First-principles data

Within DFT (r2SCAN), AgAu3Sb (C2/c) is found to have a formation energy of 0.05 eV/atom.
A (100)-oriented surface of YRh2Zn2 (P4/mbm) (7.2 Å thick) was studied in hybrid DFT (HSE06) (remark: doubtful: it includes the strain energy of another functional's geometry), where its surface energy equals 1.67 J/m2.
Within hybrid DFT (HSE06), a (001)-oriented surface of NbSn2 (I4/mmm) (9.3 Å thick) is found to have a computed band gap of 0.00 eV. In the lab, bulk NbSn2 (Fddd) shows a band gap of 0 eV (a metal, no gap).
Within DFT (PBEsol), a Si_In center in Sc6In2O (Fm-3m) (substituted fraction x = 1/8) is found to have a substitution energy of -0.16 eV.
Within BEEF-vdW, a Pt_Te× center (site 2 of 2) in Pt2Se3Te (P3m1) (pure-element reservoirs, 36-atom supercell) (remark: doubtful: it includes the strain energy of another functional's geometry) is found to have a formation energy of 0.48 eV.
Within r2SCAN+SOC, Ca2Rh4InGa3 (C222) is found to have a density of states within about 0.4 eV of the Fermi level of 0.388 states/eV per atom.
Within hybrid DFT (HSE06), a (11-20)-oriented surface of TaSnSe2 (P63/mmc) (5.1 Å thick) is found to have a work function of 4.72 eV.
A Sn_i× center in Mg2PbSnS4 (P2/m) (pure-element reservoirs, 32-atom supercell) was studied in DFT (r2SCAN), where its formation energy equals 3.08 eV.
Within hybrid DFT (HSE06), a Ga_Ge center in a sheet of Ge2PtSe2Te2 (substituted fraction x = 1/10) (remark: doubtful) is found to have an electron affinity of 5.60 eV.
Within r2SCAN+D3(BJ), a neutral Ta-on-Mo antisite (site 2 of 2) in TaNbMo2S8 (Pmm2) (24-atom cell) is found to have a density of states within about 0.4 eV of the Fermi level of 0.451 states/eV per atom.
Zr3MoVRuSi3 (Pm) was studied in DFT (LDA) (remark: doubtful: it includes the strain energy of another functional's geometry), where its energy of mixing from Zr3MoRu2Si3 and Zr3MoV2Si3 in the Amm2 structure equals 19.26 meV/atom.
Within DFT (r2SCAN), a Nb_Ti center (12-fold site) in Ti4Ga2AlGe5 (C2) (substituted fraction x = 1/16) is found to have a density of states within about 0.4 eV of the Fermi level of 0.412 states/eV per atom.
Within CAM-B3LYP, an Ag_Cu center in stannite Cu2CdSnS4 (substituted fraction x = 1/8) (remark: doubtful) is found to have a computed widest gap near the Fermi level of 3.672 eV. In experiments on undoped Cu2CdSnS4 (I-42m), the band gap is 1.38 eV.
Within DFT (r2SCAN), ScPb (Pnma) is found to have a volume of 25.2 Å³/atom.
A (010)-oriented surface of V4NiGa (Cmmm) (12.4 Å thick) was studied in SevenNet-0 (machine-learned potential), where its surface energy equals 3.22 J/m2.
Ta2Rh2In (I4/mmm) was studied in PBEsol+DMFT, where its largest lasting moment of a d shell in the paramagnet equals 0.097 μB, its largest instantaneous moment of a d shell equals 1.215 μB and its mass enhancement of the quasiparticles equals 1.083.
A (001)-oriented surface of Mn2Pd3Au6 (C2/m) (9.8 Å thick) was studied in optB86b-vdW, where its density of states within about 0.2 eV of the Fermi level equals 0.413 states/eV per atom, its spin polarisation near the Fermi level equals -19.29 % and its largest spin moment on one atom equals 4.010 μB.
The (11-20) surface of RbLuO2 (P63/mmc) (5.1 Å film) was studied in DFT (r2SCAN), where its ionization potential equals 2.96 eV.
A (010)-oriented surface of NaLiZnSe2 (C2/m) (4.0 Å thick) was studied in hybrid DFT (HSE06), where its computed smallest direct gap equals 3.379 eV.
A P_Te center (4-fold site) in PdTe4 (Pmna) (substituted fraction x = 1/32) was studied in MACE-MPA-0 (machine-learned potential) (remark: doubtful: it includes the strain energy of another functional's geometry), where its substitution energy equals 0.49 eV.
Within DFT (r2SCAN), PdGe3P2 (P1) is found to have a formation energy of -0.19 eV/atom.
Within MACE-MPA-0+D3(BJ) (machine-learned potential), Al3GaGe2O10 (Cm) is found to have a shear modulus (Hill average) of 92.46 GPa, a Young's modulus (Hill average) of 238.8 GPa, a highest zone-centre vibration of the computed cell of 875.9 cm⁻¹, an energy of mixing from Ga2GeO5 and Al2GeO5 in the Cmcm structure of 5.215 meV/atom, a Poisson's ratio (Hill average) of 0.291 and a longitudinal speed of sound in a polycrystal of 8.237 km/s.
A Zn_Te× center (site 4 of 4) in Zn5SeTe4 (Cm) (30 atoms per supercell) was studied in DFT (r2SCAN), where its mean outward shift of the defect site's first shell of neighbours equals -0.195 Å and its largest shift of a host atom equals 0.894 Å.
Within DFT (PBEsol), a (100)-oriented surface of Cs2NiCl5 (I4mm) (18.0 Å thick) is found to have a surface energy of 0.12 J/m2.
A (100)-oriented surface of SrAu2AgGe (Imm2) (8.8 Å thick) was studied in PET-OMAD-S (machine-learned potential), where its surface energy equals 0.81 J/m2.
A (0001)-oriented surface of Cr3C2 (R-3c) (9.1 Å thick) was studied in DFT (LDA), where its work function equals 5.90 eV.
Within PET-OMat-S (machine-learned potential), Au3TaS4 (P-43m) is found to have a formation energy of -0.37 eV/atom.
Within TM, a Pb_W center in orthorhombic WP (substituted fraction x = 1/16) is found to have a density of states within about 0.4 eV of the Fermi level of 0.498 states/eV per atom.
Within DFT (PBEsol), a neutral La vacancy in La3Rh2AgIn3 (P31m) (27-atom cell) is found to have a mean outward shift of the defect site's first shell of neighbours of -0.153 Å and a largest shift of a host atom of 1.516 Å.
A Cu_Al× center in Cu2InAlSSe3 (P1) (40 atoms per supercell) was studied in r2SCAN+rVV10 (remark: doubtful: the moment doesn't fit the electron count, so bands are partly filled on this k-mesh), where its net spin moment of the cell equals 0.736 μB and its largest spin moment on one atom equals 0.106 μB.
Within DFT (PBEsol), a (110)-oriented slab of LaPt (thickness ~13 Å, Gd replacing the outermost La atoms) is found to have a work function of 3.63 eV.
A (100)-oriented surface of Ca2AlF8 (C2/m) (8.8 Å thick) was studied in mBEEF (remark: doubtful: it includes the strain energy of another functional's geometry), where its surface energy equals 0.69 J/m2.